Simulation summary

AlGa₂InP₄ (space group I4̄2m)
functional: r2SCAN+SOC
formation energy: -0.53 eV atom⁻¹

Mg3Zr (space group P4/mmm)
functional: SCAN+rVV10
formation energy: 0.00 eV atom⁻¹

ZnPb₃STe₃ (space group R3m)
functional: DFT-LDA
formation energy: -0.35 eV atom⁻¹

Hg₅Se₄Te (space group R3m)
functional: PET-OMAD-S (machine-learned potential)
formation energy: -0.18 eV atom⁻¹

Sn₂AuNi₃ (space group P3̄m1)
functional: r2SCAN meta-GGA
formation energy: -0.06 eV atom⁻¹

cobaltite (cobalt arsenide sulfide)
functional: r2SCAN+rVV10
formation energy: -0.56 eV atom⁻¹

HfTaInAl (space group P4mm)
functional: HSE06 hybrid DFT
formation energy: -0.19 eV atom⁻¹

CsScGeBr3Cl3 (space group P1)
functional: LAK
remark: doubtful: it includes the strain energy of another functional's geometry
formation energy: -1.82 eV atom⁻¹

Al2PSbO8 (space group Cmmm)
functional: RPA@r2SCAN
formation energy: -2.44 eV atom⁻¹

BaSeBr (space group Immm)
functional: PBEsol+D3(BJ)
remark: doubtful: it includes the strain energy of another functional's geometry
formation energy: -1.93 eV atom⁻¹

K₂TeCl₄I₂ (space group I4/m)
functional: GGA-PBEsol
formation energy: -1.19 eV atom⁻¹

Zn₃Pt (space group P6̄m2)
functional: MACE-MPA-0 (machine-learned potential)
formation energy: -0.21 eV atom⁻¹

TiMnAlGa (space group I4/mmm)
functional: HSE06 hybrid DFT
remark: doubtful
formation energy: -0.33 eV atom⁻¹

Zn3CdO2S2 (space group C2)
functional: MACE-MPA-0+D3(BJ) (machine-learned potential)
formation energy: -1.10 eV atom⁻¹

HfGaZn (space group Imma)
functional: DFT-LDA
formation energy: -0.41 eV atom⁻¹

L12 Pt3Pb (space group Pm-3m)
functional: GGA-PBEsol
formation energy: -0.08 eV atom⁻¹

MnNi2Al (space group Fm-3m)
functional: r2SCAN meta-GGA
formation energy: -0.51 eV atom⁻¹
observed: MnNi2Al (alloy, Pm-3m): formation enthalpy = -128 kJ/mol, or -0.3317 eV/atom (high-temperature direct reaction calorimetry)

Mg₂SrCs₂S₄ (space group C2/m)
functional: PET-OMAD-S (machine-learned potential)
formation energy: -1.55 eV atom⁻¹

Mo₃STe₅ (space group P3m1)
functional: PET-OMAD-S (machine-learned potential)
remark: doubtful: it includes the strain energy of another functional's geometry
formation energy: -0.17 eV atom⁻¹

barium yttrium tantalate (space group C2/m)
functional: DFT-LDA
formation energy: -3.60 eV atom⁻¹

Ti₂SiMoC₄ (space group P3m1)
functional: RPA@r2SCAN
formation energy: 0.05 eV atom⁻¹

Al₂InNP₂ (space group Cm)
functional: r2SCAN meta-GGA
formation energy: -0.62 eV atom⁻¹

Al₂CuPd (space group Fm3̄m)
functional: GAM
formation energy: -0.48 eV atom⁻¹

Cu₄RuTa (space group F4̄3m)
functional: HSE06 hybrid DFT
formation energy: 0.03 eV atom⁻¹